Computed values

* 4H-SnS2 [P63mc], sheet, 1 layer: PBE+D3(BJ) IP 6.76 eV; vs experiment: SnS2 (P-3m1): ionisation energy = 6.54 eV
* 3C-SiC [F-43m], (110) surface, 4.7 Å film, hydrogen-capped: PBE calculated energy gap 2.72 eV; vs experiment: bulk SiC (β (cubic, diamond-type), F-43m): band gap = 2.2 eV
* Ta3MoCo2 [Fmm2, no. 42], (110) face, 8.5 Å thick: SevenNet-l3i5 (machine-learned potential) surface energy 2.19 J/m^2
* Hf2ZrS4Te2, neutral tellurium-on-hafnium antisite (Te(Hf)) in a sheet, supercell of 36 atoms: r²SCAN IP 5.92 eV
* alpha-quartz GeO2 [P3221, no. 154], (0001) face, 5.7 Å thick: PBE+D3(BJ) calculated minimum vertical band gap 1.970 eV; vs experiment: bulk GeO2 (hexagonal, quartz type, P3121): band gap = 6.6 eV
* rock-salt LiCl, (110) face, 5.4 Å thick: PBE+D3(BJ) IP 6.34 eV
* TaWS4 [P-3m1, no. 164], bromine incorporated on the sulfur sublattice (Br(S)) (site 4 of 4), 1 of 24 replaced: vdW-DF-C09 (remark: doubtful: it includes the strain energy of another functional's geometry) substitution energy -0.04 eV
* Hf3Si2 [P4/mbm, no. 127], (100) face, 14.0 Å thick: r²SCAN+rVV10 average DOS within approximately ±0.2 eV of the Fermi level 0.721 states/eV per atom
* zinc-blende GaP [F-43m, no. 216]: HSE06@PBE calculated energy gap 2.22 eV; vs experiment: band gap = 2.25 eV (p-type)
* Pb4S3Se [R-3m], (11-20) surface, 4.3 Å film: PBE surface energy 0.17 J/m^2
* edgarbaileyite (Hg6Si2O7), bismuth incorporated on the silicon sublattice (Bi(Si)), 1 of 4 replaced: LDA (remark: doubtful: it includes the strain energy of another functional's geometry) substitution energy 8.50 eV
* ZrS2 [P21/c, no. 14], (010) face, 12.7 Å thick: PBEsol IP 4.14 eV; vs experiment: ZrS2 (P-3m1): ionisation energy = 6.9 eV (single crystal, (001) face, photoemission threshold)
* TiNbO4 [Cmmm, no. 65]: MACE-MPA-0 (machine-learned potential) average volume per atom 11.5 Å^3/atom
* CoNi3Si8 [R-3m, no. 166], arsenic incorporated on the silicon sublattice (As(Si)) (site 3 of 4), 12.5% As-doped: PBEsol average DOS within approximately ±0.4 eV of the Fermi level 0.315 states/eV per atom
* AgIr [P4/mmm, no. 123]: LAK (remark: doubtful) average volume per atom 17.3 Å^3/atom
* altaite (PbTe), (001) face, 9.8 Å thick: PBE+SOC (remark: doubtful: the gap is so narrow that the bands may be crossed or inverted) calculated minimum vertical band gap 0.131 eV; vs experiment: bulk PbTe (rocksalt, Fm-3m): smallest direct gap = 0.32 eV (300 K, direct)
* Ga5As2Sb3 [R3m, no. 160], (11-20) face, 4.2 Å thick: PBEsol surface energy 0.47 J/m^2
* Sc5In2N7 [C2/m, no. 12], neutral scandium monovacancy (V(Sc)) (site 2 of 3), supercell of 42 atoms: r²SCAN (remark: doubtful: the moment doesn't fit the electron count, so bands are partly filled on this k-mesh) calculated max. energy gap near EF 1.418 eV, calculated ε(lowest unoccupied) − ε(highest occupied) 0.000 eV
* GaVC2 [P63mc, no. 186], (11-20) face, 8.3 Å thick: HSE06 calculated minimum vertical band gap 1.230 eV
* Na2FeCdAs2 [P-4m2]: PBEsol heat of formation -0.15 eV/atom
* LiTaO3 [Cmcm, no. 63], neutral tantalum-on-lithium antisite (Ta(Li)), supercell of 30 atoms: HSE03 calculated max. energy gap near EF 2.637 eV, calculated ε(lowest unoccupied) − ε(highest occupied) 0.280 eV, total spin moment per cell 2 μ_B, largest local spin magnetic moment μ_spin 0.607 μ_B; vs experiment: undoped LiTaO3 (R3c): band gap = 4.7 eV
* Mg3PbO4 [I4mm, no. 107]: LDA electron effective mass m* 0.93 mₑ
* Sn2GeSe6 [P-31m, no. 162]: rev-vdW-DF2 heat of formation -0.26 eV/atom
* PdNiSi2 [Pmm2, no. 25], carbon incorporated on the silicon sublattice (C(Si)) (next to 2 Ni, 4 Pd and 4 Si), 25% C-doped: LDA average DOS within approximately ±0.4 eV of the Fermi level 0.328 states/eV per atom